{"formula": "ordered MgSe0.6Te0.4", "sg": "#44", "xc": "evGW@r²SCAN", "computed direct gap E_g,dir [eV]": 3.884}
{"formula": "NaLi2Sb (sodium lithium antimonide)", "sg": "#160", "xc": "M11", "computed VBM–CBM gap [eV]": 4.77}
{"formula": "HfSi (hafnium silicide)", "sg": "#63", "xc": "r2SCAN", "mean density of states in a window of roughly ±0.2 eV centred on E_F [states/eV per atom]": 0.243, "Drude plasma energy ħω_p averaged over directions [eV]": 3.831, "direction-averaged ρλ [10⁻¹⁶ Ω m²]": 23.52}
{"formula": "GeSi3", "sg": "Pmmn", "case": "-1.5% biaxial strain in the (001) plane", "xc": "LDA", "volume per atom [Å3/atom]": 20.0}
{"formula": "ordered In0.25Al0.75Sb", "sg": "#156", "xc": "SevenNet-l3i5 (machine-learned potential)", "volume per atom [Å3/atom]": 31.7}
{"formula": "SnZn4Se2Te3", "sg": "#160", "xc": "PBEsol", "volumetric mass density [g/cm3]": 6.087, "mean distance to the closest neighbouring atom [Å]": 2.611, "a [Å]": 4.113, "unit-cell edge length c [Å]": 51.45, "average of the 6 shortest interatomic distances from the Zn site [Å]": 2.858}
{"formula": "Mg3Nb2O8", "sg": "C2/m", "xc": "r²SCAN+D3(BJ)-ATM", "remark": "doubtful: it includes the strain energy of another functional's geometry", "ΔH_f [eV atom⁻¹]": -2.98}
{"formula": "ringwoodite (Mg2SiO4)", "case": "+3% isotropic strain within the (110) plane", "xc": "PBEsol", "volume per atom [Å3/atom]": 9.8, "observed": "unstrained Mg2SiO4 (Fd-3m): volume = 9.36 Å³/atom (diffraction)"}
{"formula": "K2HfTeO6", "sg": "Fm-3m", "xc": "r2SCAN", "a [Å]": 8.008, "volumetric mass density [g/cm3]": 6.212, "mean distance to the closest neighbouring atom [Å]": 2.123, "min. O–1NN distance [Å]": 1.926, "distance from oxygen to the furthest atom in its first coordination sphere [Å]": 2.078}
{"formula": "Pt-Cu-Li compound Pt2CuLi", "sg": "#225", "xc": "r2SCAN", "volume per atom [Å3/atom]": 13.1}
{"formula": "Ca2Au3Si (calcium gold silicide)", "sg": "#25", "xc": "rMS-RPBEl", "volume per atom [Å3/atom]": 22.4}
{"formula": "SnB2TiSe6", "sg": "R-3", "xc": "SOGGA", "lowest zone-centre optic mode frequency (negative when imaginary) [cm-1]": 22.93}
{"formula": "Ca2LaTaO6 (calcium lanthanum tantalum oxide)", "sg": "#148", "xc": "SevenNet-l3i5+D3(BJ) (machine-learned potential)", "remark": "without LO-TO splitting", "highest optical phonon frequency at Γ [cm-1]": 743}
{"formula": "ordered PbSe0.8Te0.2", "sg": "#12", "case": "under uniaxial strain of +0.75% in the [001] direction", "xc": "GFN1-xTB (tight binding)", "volume per atom [Å3/atom]": 26.7}
{"formula": "Sn2SiGeO8", "sg": "#119", "xc": "PBEsol", "remark": "without LO-TO splitting", "highest optical phonon frequency at Γ [cm-1]": 946}
{"formula": "KAuO2 (potassium gold oxide)", "sg": "#63", "case": "-1.5% isotropic strain within the (001) plane", "xc": "PBEsol", "static ε_r": 6.1}
{"formula": "VNbN2", "sg": "Pmm2", "xc": "HSE06", "computed VBM–CBM gap [eV]": 0.00}
{"formula": "4Hb-TaS2", "sg": "#194", "case": "+1% isotropic strain within the (0001) plane", "xc": "r²SCAN+D3(BJ)", "a [Å]": 3.375, "unit-cell edge length c [Å]": 23.67, "volumetric mass density [g/cm3]": 6.973, "mean distance to the closest neighbouring atom [Å]": 2.472, "min. S–1NN distance [Å]": 2.466, "distance from sulfur to the furthest atom in its first coordination sphere [Å]": 2.478, "observed": "unstrained TaS2 (4Hb, P63/mmc): a = 3.332, c = 23.62 Å; unstrained TaS2 (hexagonal, P63/mmc): density = 6.86 g/cm³"}
{"formula": "pyrochlore Lu2Ti2O7", "case": "under uniaxial strain of +1% in the [001] direction", "xc": "PBEsol", "lowest zone-centre optic mode frequency (negative when imaginary) [cm-1]": -39.95, "average high-frequency dielectric constant": 6.095, "mean long-wavelength refractive index": 2.469, "birefringence (n_e − n_o)": 0.011}
{"formula": "MoIr", "sg": "P4/mmm", "xc": "r2SCAN", "mean density of states in a window of roughly ±0.2 eV centred on E_F [states/eV per atom]": 0.469, "mean Fermi velocity ⟨v_F⟩ [10⁵ m/s]": 7.857}
{"formula": "Ta-V-Mo-Ir compound TaVMoIr", "sg": "#216", "xc": "PBEsol", "ΔH_f [eV atom⁻¹]": -0.33}
{"formula": "YScO4 (yttrium scandium oxide)", "sg": "#8", "case": "-1% isotropic strain within the (010) plane", "xc": "r2SCAN", "computed VBM–CBM gap [eV]": 4.15}
{"formula": "TiTaAuC", "sg": "R3m", "xc": "r²SCAN+rVV10", "ΔH_f [eV atom⁻¹]": -0.65}
{"formula": "Au-Ag-Al compound Au2AgAl", "sg": "#166", "xc": "MACE-MPA-0 (machine-learned potential)", "lowest zone-centre optic mode frequency (negative when imaginary) [cm-1]": 51.65}